{"formula": "NaLiCuPS4", "sg": "I-4, tetragonal", "xc": "TASK", "mean electron mass [electron masses]": 1.48}
{"formula": "K2SnHfTe3Se", "sg": "Pm, monoclinic", "xc": "HSE06", "theoretical band gap [eV]": 0.7}
{"formula": "NiAu2", "sg": "I4/mmm, tetragonal", "xc": "PBEsol", "elastic constant C44 [GPa]": 73.68, "Poisson's ratio (Hill average)": 0.407, "longitudinal speed of sound in a polycrystal [km/s]": 3.731, "transverse speed of sound in a polycrystal [km/s]": 1.474, "elastic Debye temperature [K]": 202.6}
{"formula": "In4PBi2Sb", "sg": "P-4m2", "xc": "optB88-vdW", "volume [Å³ per atom]": 35}
{"formula": "Mg3ZnSi2O8", "sg": "Cm", "xc": "rigid-ion Morse (force field)", "volume [Å³ per atom]": 9}
{"formula": "β1-Cu3Al", "sg": "Fm-3m", "case": "+1.5% uniaxial strain along [111]", "xc": "PET-OMat-S (machine-learned potential)", "lowest optical phonon at the zone centre (negative if imaginary) [cm⁻¹]": 143.7}
{"formula": "cubic RbMgCl3", "case": "-1% biaxial strain parallel to (110)", "xc": "PBEsol+D3", "volume [Å³ per atom]": 24, "expt.": "unstrained RbMgCl3 (P63/mmc): volume 25.54 Å³/atom (diffraction)"}
{"formula": "BaPtZn2Si", "sg": "I4mm, tetragonal", "case": "using the BaPtZn2Ge cell parameters", "xc": "r²SCAN+SOC", "density of states within about 0.2 eV of the Fermi level [states/eV per atom]": 0.377}
{"formula": "AgIn2AlF6", "sg": "Fm-3m", "xc": "DD-RSH-CAM", "theoretical band gap [eV]": 5.1}
{"formula": "Al4GeSnO10", "sg": "Amm2, orthorhombic", "xc": "HSE06", "theoretical band gap [eV]": 5.5}
{"formula": "Hf2Nb2N3", "sg": "Imm2, orthorhombic", "xc": "MACE-MPA-0 (machine-learned potential)", "bulk modulus [GPa]": 262}
{"formula": "MgCd2BeTe4", "sg": "Pm, monoclinic", "xc": "HSE06", "theoretical smallest direct gap [eV]": 2.225}
{"formula": "SrCu2O3", "sg": "Pmmn, orthorhombic", "case": "uniaxially strained by -1.5% along [001]", "xc": "r²SCAN", "volume [Å³ per atom]": 13}
{"formula": "B2NP", "sg": "P-4m2, tetragonal", "xc": "r²SCAN", "mean electron mass [electron masses]": 0.32}
{"formula": "SrCaZnAs2", "sg": "Cmc2_1, orthorhombic", "xc": "r²SCAN", "volume [Å³ per atom]": 25}
{"formula": "BaLaNO", "sg": "R3m, rhombohedral", "case": "+0.5% biaxial strain parallel to (10-10)", "xc": "PBEsol+D4", "volume [Å³ per atom]": 19}
{"formula": "Cd2B", "sg": "P-3m1, trigonal", "case": "using the Mg2B cell parameters", "xc": "PBEsol", "resistivity times mean free path, ρλ (along c) [10⁻¹⁶ Ω m²]": 11.32}
{"formula": "Ba3NiO4", "sg": "R-3c, rhombohedral", "case": "+2.4% strain along the [11-20] axis, no transverse cell relaxation", "xc": "PBEsol", "net moment [μB per atom]": 0.2}
{"formula": "4H hexagonal Ag", "case": "uniaxially strained by -2.4% along [11-20]", "xc": "WC", "density of states within about 0.2 eV of the Fermi level [states/eV per atom]": 0.279, "mean Fermi velocity [10⁵ m/s]": 13.51}
{"formula": "In4B2N4AsP", "sg": "Cm", "case": "on the lattice of Ga4B2N4AsP", "xc": "HSEsol", "theoretical band gap [eV]": 1.0}
{"formula": "SnSi2Ge3", "sg": "I-4m2", "case": "-2% uniaxial strain along [001]", "xc": "r²SCAN", "energy relative to the unstrained cell [meV/atom]": 3.014, "uniaxial stress, positive in tension [GPa]": -1.960}
{"formula": "Pt6InSi", "sg": "P4/mmm", "xc": "r²SCAN", "density of states within about 0.2 eV of the Fermi level [states/eV per atom]": 0.493}
{"formula": "Y2ScAg3O6", "sg": "C2/m, monoclinic", "xc": "r²SCAN", "static permittivity": 11}
{"formula": "CsCdTlF4", "sg": "I4mm, tetragonal", "xc": "r²SCAN", "remark": "doubtful: two programs disagree under PBEsol; without LO-TO splitting", "top optical phonon [cm⁻¹]": 410}